Calculated properties

[r²SCAN] ordered Sn0.75Si0.25 (Imm2), at 1 GPa: maximum first-shell Sn–neighbour separation r_max = 2.837 Å, volume change = -1.870 %
[r²SCAN] Mo2Co3 (R-3m), on the lattice of Fe2Co3: average DOS within approximately ±0.2 eV of the Fermi level = 0.836 states/eV per atom, spin polarization around the Fermi energy = -11.09 %, largest local spin magnetic moment μ_spin = 1.657 μB
[BEEF-vdW] La3YAu4Ge4 (C2/m): calculated band gap = 0.0 eV
[PET-OMat-S (machine-learned potential)] Nb5CN4 (R-3m), at 3 GPa: mean atomic volume = 11 Å³/atom
[evGW0@PBEsol] Pb4Ga4GeS12 (P-421c), +3.6% biaxial strain in the (001) plane: calculated minimum direct band gap = 3.325 eV; vs observed: unstrained Pb4Ga4GeS12 (P-421c): band gap = 2.28 eV (optical absorption edge)
[rev-vdW-DF2] Pt3TeSSe4 (P3m1): average DOS within approximately ±0.2 eV of the Fermi level = 0.332 states/eV per atom
[SevenNet-l3i5 (machine-learned potential)] Zr4NbC5 (I4/m) (remark: without LO-TO splitting): highest phonon wavenumber at q = 0 (without LO–TO splitting) = 567 cm^-1
[MACE-MPA-0 (machine-learned potential)] Ce2MnIr4As3 (P-4m2) (remark: not the ground state; without LO-TO splitting): highest phonon wavenumber at q = 0 (without LO–TO splitting) = 255 cm^-1
[PBEsol] wurtzite ZnTe (P63mc): bulk modulus B = 50 GPa; vs observed: ZnTe (zincblende, F-43m): bulk modulus = 51 GPa
[HSE06] Na2HgSnS2Te2 (Fmm2): calculated minimum direct band gap = 0.972 eV
[LDA] CoI3 (C2/m), -0.8% uniaxial strain along [010] (remark: doubtful): m_e* = 0.97 m_e
[PET-OMat-S (machine-learned potential)] Cu3Ag3Sn2Bi2 (Pm): mean atomic volume = 21 Å³/atom
[PBEsol+DMFT] CrPd5Te (P4/mmm), at 16 GPa: largest paramagnetic-state d-shell local moment at long times = 4.264 μB, largest unscreened (instantaneous) d-shell local moment = 4.362 μB
[MACE-MPA-0 (machine-learned potential)] KAu3S2 (R-3m) (remark: without LO-TO splitting): highest phonon wavenumber at q = 0 (without LO–TO splitting) = 197 cm^-1
[PET-OMat-S (machine-learned potential)] In3Ga4Sb3As4 (R3m): elastic tensor component C44 = 21.23 GPa, Voigt-Reuss-Hill Poisson ratio ν_VRH = 0.273, empirically estimated Vickers hardness = 3.723 GPa, polycrystalline P-wave velocity = 3.874 km/s, v_t (polycrystal) = 2.164 km/s, Debye temperature Θ_D from the average sound velocity = 233.4 K
[MACE-MPA-0 (machine-learned potential)] Y4In2O (P21/m), +1% biaxial strain in the (001) plane: mean atomic volume = 27 Å³/atom
[EAM (force field)] AgAl5 (P-3m1) (remark: without LO-TO splitting): highest phonon wavenumber at q = 0 (without LO–TO splitting) = 298 cm^-1
[PBEsol] In3GaAl2As5P (Cm): absorption edge at α = 10 μm⁻¹ = 1.841 eV, optical reflectance for 589 nm light = 42.08 %, n at 589 nm = 4.421, k (589 nm) = 1.069, n at 193 nm = 1.031, k (193 nm) = 2.455
[rev-vdW-DF2] ordered Cu2Hf0.5Zr0.5Se3 (Pm), -1.6% uniaxial strain along [010]: mean atomic volume = 21 Å³/atom
[SevenNet-0 (machine-learned potential)] ordered La2Ni3AuSi0.5Ge3.5 (I-42m): polycrystalline shear modulus in the Voigt-Reuss-Hill approximation = 28.85 GPa, Young's modulus (Voigt–Reuss–Hill average) = 79.59 GPa, elastic tensor component C11 = 133.0 GPa, elastic tensor component C12 = 87.51 GPa, elastic tensor component C13 = 99.26 GPa, elastic tensor component C33 = 162.4 GPa
[r²SCAN] BaHfPd2Sb2 (P-3m1): density ρ = 8.650 g cm⁻³, nearest-neighbor distance averaged over all atoms = 2.880 Å, unit-cell parameter a = 4.550 Å, cell parameter along the c axis = 8.268 Å, average distance from the Hf site to its 12 nearest neighbors = 3.023 Å
[rSCAN] ordered WSe0.25Te1.75 (P3m1) (remark: doubtful: it includes the strain energy of another functional's geometry): formation energy = -0.1 eV atom⁻¹
[PET-OMAD-S (machine-learned potential)] ordered Sn0.2Ge0.8S0.4Te0.6 (I4mm): formation energy = -0.1 eV atom⁻¹
[MACE-MPA-0 (machine-learned potential)] ordered Zn0.25Cd0.375Hg0.375Se0.25Te0.75 (P1) (remark: without LO-TO splitting): highest phonon wavenumber at q = 0 (without LO–TO splitting) = 161 cm^-1